Simulation summary

When Ti3Zn2Al2 (Cmmm, orthorhombic) is calculated with PBEsol, the E_f is -0.3 eV per atom.

We ran r2SCAN on the (301) surface of Zr4Co4Si7 (I4/mmm) (no spin) and found that its γ_surf is 2.2 J m⁻².

When ZrAuIn (F-43m, cubic) (temperature: 300, doping: 20) is calculated with r2SCAN, the n-type N_v*K* at 300 K and a carrier density of 10²⁰ cm⁻³ is 3.8, the ratio of the maximum n-type power factor along the best axis to the worst-axis power factor at the same carrier concentration and 300 K is 1.0, the Fermi surface complexity factor at 300 K for a hole concentration of 10²⁰ cm⁻³ is 2.1 and the best-to-worst-axis S²σ ratio at 300 K, at the hole concentration that maximizes the best-axis S²σ is 1.0.

We ran r2SCAN on Y3Au (Pnma, orthorhombic) and found that its modulus of elasticity in shear is 21 GPa and its E is 56 GPa.

We ran HSE06 on BaSi2-type BaGe2 and found that its computed band gap E_g is 1.0 eV. When it is measured, the band gap is 1.0 eV (orthorhombic).

When TlGeS2 (Pnma, orthorhombic) is calculated with r²SCAN+rVV10, the average volume per atom is 25 Å^3/atom. As measured, it has a volume of 25.56 Å³/atom (diffraction).

We ran r2SCAN on LiBC4N4 (P-43m, cubic) and found that its E_f is 0.0 eV per atom.

When Sr2AsI (R-3m, rhombohedral) is calculated with HSE06, the computed smallest direct band-gap energy E_g,dir is 2.27 eV.

We ran r²SCAN with spin-orbit coupling, self-consistent on Co2B (I4/mcm, tetragonal) and found that its magnetic anisotropy constant K (r²SCAN, self-consistent) is -2.09 MJ/m³ and its magnetocrystalline anisotropy energy per magnetic site in r2SCAN with self-consistent spin-orbit coupling is -0.168 meV.

When ordered Mg0.8Hg0.2O (C2/m, monoclinic) is calculated with r2SCAN, the density ρ is 6.02 g/cm3, the formation energy with respect to competing phases is 128 meV atom⁻¹ and the atomisation energy per atom is 4.48 eV per atom.

We ran r2SCAN on the (331) surface of NiSn2 (Fm-3m) (no spin) and found that its γ_surf is 0.7 J m⁻².

We ran r2SCAN on TiFeCoGe (F-43m) and found that its average volume per atom is 12 Å^3/atom.